{"compound": "TaW", "space_group": "Cmmm", "system": "-2.25% [001] uniaxial strain", "method": "SCAN", "density of states within about 0.2 eV of the Fermi level [states/eV per atom]": 0.699, "mean Fermi velocity [10⁵ m/s]": 6.754}
{"compound": "KCrF3", "space_group": "Pm-3m", "method": "DFT-PBEsol", "density of states within about 0.2 eV of the Fermi level [states/eV per atom]": 0.183, "spin polarisation near the Fermi level [%]": 100, "largest spin moment on one atom [μB]": 3.508, "experiment": "KCrF3 (monoclinic perovskite (I112/m), C2/m): ordered moment = 3.34 μB (for Cr, 10 K, neutron powder diffraction)"}
{"compound": "ZrTaNb₂N₄", "space_group": "P3m1", "method": "LDA (VWN)", "density of states within about 0.2 eV of the Fermi level [states/eV per atom]": 0.210}
{"compound": "BaSrTi₂Se₆", "space_group": "P4/mmm", "system": "at a pressure of 2 GPa", "method": "revPBE", "remark": "doubtful", "density of states within about 0.2 eV of the Fermi level [states/eV per atom]": 0.316}
{"compound": "ordered Hf₀.₂₅Ti₀.₇₅Si", "space_group": "Pm", "system": "(001) plane strained biaxially by -2%", "method": "DFT-PBEsol", "density of states within about 0.2 eV of the Fermi level [states/eV per atom]": 0.299, "energy relative to the unstrained cell [meV/atom]": 11.35, "mean in-plane stress, positive in tension [GPa]": -6.059}
{"compound": "LaCo₂GeSi", "space_group": "I4mm", "system": "(110) plane strained biaxially by -2.25%", "method": "DFT-PBE", "density of states within about 0.2 eV of the Fermi level [states/eV per atom]": 0.897, "energy relative to the unstrained cell [meV/atom]": 12.29, "mean in-plane stress, positive in tension [GPa]": -4.854}
{"compound": "HfTi₂CN₂", "space_group": "P3m1", "method": "DFT-PBEsol", "density of states within about 0.2 eV of the Fermi level [states/eV per atom]": 0.351}
{"compound": "V₄C₂AsCl", "space_group": "P6̄m2", "system": "lattice parameters set to Co₄C₂AsCl values", "method": "DFT (r2SCAN)", "density of states within about 0.2 eV of the Fermi level [states/eV per atom]": 0.685}
{"compound": "Ce2LaO3", "space_group": "P-3m1", "method": "WC", "remark": "doubtful", "density of states within about 0.2 eV of the Fermi level [states/eV per atom]": 0.931}
{"compound": "ordered Hf₀.₅Ti₀.₅N", "space_group": "P4/mmm", "system": "shear strain of +1.2% between the [100] and [001] directions", "method": "DFT (r2SCAN)", "density of states within about 0.2 eV of the Fermi level [states/eV per atom]": 0.396, "mean Fermi velocity [10⁵ m/s]": 7.598, "energy relative to the unstrained cell [meV/atom]": 0.667, "shear stress [GPa]": 1.733}
{"compound": "V6GaSi", "space_group": "Pm-3", "system": "-4.5% biaxial strain in the (001) plane", "method": "DFT-PBEsol", "density of states within about 0.2 eV of the Fermi level [states/eV per atom]": 1.141, "energy relative to the unstrained cell [meV/atom]": 53.63, "mean in-plane stress, positive in tension [GPa]": -17.46}
{"compound": "ordered SnSe₀.₅Te₀.₅", "system": "2D sheet, lattice parameters set to Ge₂SeTe values", "method": "rev-vdW-DF2", "density of states within about 0.2 eV of the Fermi level [states/eV per atom]": 0.248}
{"compound": "Hf₂MoN₃", "space_group": "Immm", "method": "DFT (LDA)", "density of states within about 0.2 eV of the Fermi level [states/eV per atom]": 0.365}
{"compound": "CaZn₂Cu₃", "space_group": "Cmmm", "system": "-1.5% [100] uniaxial strain", "method": "DFT-PBE", "remark": "doubtful: the k-mesh, or the interpolation on it, may be too coarse", "density of states within about 0.2 eV of the Fermi level [states/eV per atom]": 0.463}
{"compound": "TaTi₃Si₂Ge₂", "space_group": "Pmmm", "system": "uniaxially strained by +4.5% along [010], zero transverse strain", "method": "DFT (r2SCAN)", "density of states within about 0.2 eV of the Fermi level [states/eV per atom]": 0.550, "energy relative to the unstrained cell [meV/atom]": 14.80, "uniaxial stress, positive in tension [GPa]": 6.633}
{"compound": "3R-LiTiS₂", "method": "DFT-PBEsol", "density of states within about 0.2 eV of the Fermi level [states/eV per atom]": 0.542, "mean Fermi velocity [10⁵ m/s]": 3.467, "shear modulus (Hill average) [GPa]": 48.35, "Young's modulus (Hill average) [GPa]": 118.4, "elastic constant C11 [GPa]": 159.0, "elastic constant C12 [GPa]": 36.06}
{"compound": "W2MoSi6", "space_group": "C2/m", "system": "-4.5% biaxial strain in the (001) plane", "method": "DFT (LDA)", "density of states within about 0.2 eV of the Fermi level [states/eV per atom]": 0.119}
{"compound": "HfVRe", "space_group": "Imma", "system": "shear strain of +1.5% between the [001] and [100] directions", "method": "DFT-PBE", "density of states within about 0.2 eV of the Fermi level [states/eV per atom]": 0.499}
{"compound": "PtB", "space_group": "Pnma", "system": "lattice parameters set to CoB values", "method": "TPSS", "density of states within about 0.2 eV of the Fermi level [states/eV per atom]": 0.214}
{"compound": "SrRu2As2", "space_group": "I4/mmm", "method": "DFT-PBEsol", "density of states within about 0.2 eV of the Fermi level [states/eV per atom]": 0.370}
{"compound": "CoFeSe₂", "space_group": "P4̄m2", "method": "rev-vdW-DF2", "remark": "doubtful", "density of states within about 0.2 eV of the Fermi level [states/eV per atom]": 0.488}
{"compound": "WTaGeSi3", "space_group": "Cm", "method": "WC", "density of states within about 0.2 eV of the Fermi level [states/eV per atom]": 0.238}
{"compound": "Pb₅As", "space_group": "R32", "method": "SCAN", "density of states within about 0.2 eV of the Fermi level [states/eV per atom]": 0.501}
{"compound": "Mo₃Fe₃Al₂C₂", "space_group": "P4̄m2", "system": "at a pressure of 4 GPa", "method": "LAK", "density of states within about 0.2 eV of the Fermi level [states/eV per atom]": 0.559, "spin polarisation near the Fermi level [%]": -35.25, "largest spin moment on one atom [μB]": 2.640}